Computed values

| formula | space group | functional | remark | result | lab value |
|---|---|---|---|---|---|
| KBaGa | P-3m1 | DFT-r2SCAN | the magnetic order is undecided | net magnetic moment μ 0.07 μB/atom | - |
| hexagonal YGaO3 | P6_3cm, hexagonal | DFT-r2SCAN | - | theoretical density 5.57 g/cm3; signed distance to the hull of all other phases (positive above) 35 meV atom⁻¹; cohesive energy of the solid 6.06 eV per atom | - |
| barium metatitanate | Amm2, orthorhombic | r2SCANh | - | high-frequency dielectric constant ε∞ 4.96; minimum optical phonon frequency at q = 0 -62 cm-1; maximum phonon frequency ω_max at Γ (with NAC) 736 cm-1 | BaTiO3 (P4mm): electronic permittivity 5.8 (from n squared) |
| gadolinium molybdate | C2/c, monoclinic | r2SCAN+U | - | enthalpy of formation -2.60 eV per atom | - |
| Pd5Al6 (11-20) surface | P-3m1, trigonal | DFT-r2SCAN | - | surface energy σ 1.37 J/m² | - |
| La3GaOS5 | Pnma, orthorhombic | DFT-r2SCAN | - | enthalpy of formation -2.36 eV per atom | - |
| AgAlTe2 | Ibam | a fit to the RPA's screening (on r2SCAN's bands) | - | inverse range of the dielectric screening 1.19 Å⁻¹ | - |
| La2O | P4/mmm, tetragonal | r2SCAN+rVV10 | - | enthalpy of formation -2.06 eV per atom | - |
| Zr5N2 | C2/c, monoclinic | DFT-r2SCAN | - | phonon-limited resistivity along the most conductive direction at room temperature 81.65 uOhm cm | - |
| dipotassium trisulfide | Cmc2_1, orthorhombic | r2SCAN+rVV10 | - | enthalpy of formation -0.97 eV per atom | formation enthalpy -467.3 kJ/mol (powder, 298.15 K, National Bureau of Standards selected value from evaluated thermochemical measurements) |
| PrPt | Cmcm, orthorhombic | r2SCAN, with independent particles | - | Im(ñ) of the film at 193 nm 1.92; n_film(193 nm) 1.43; film thickness required to reach an optical density of 3 at 193 nm 57 nm | - |
| β-Li3PO4 | Pmn21 | r2SCAN+rVV10 | - | maximum acousto-optical figure of merit n⁶p²/(ρv³) for longitudinal sound waves 0.25 10⁻¹⁵ s³/kg; largest Brillouin scattering figure of merit n⁷p²/ρv 24.0 10⁻⁹ m² s/kg; pressure coefficient of the mean refractive index 2.53 10⁻³ per GPa; maximum stress-optic constant C 1.31 per TPa | - |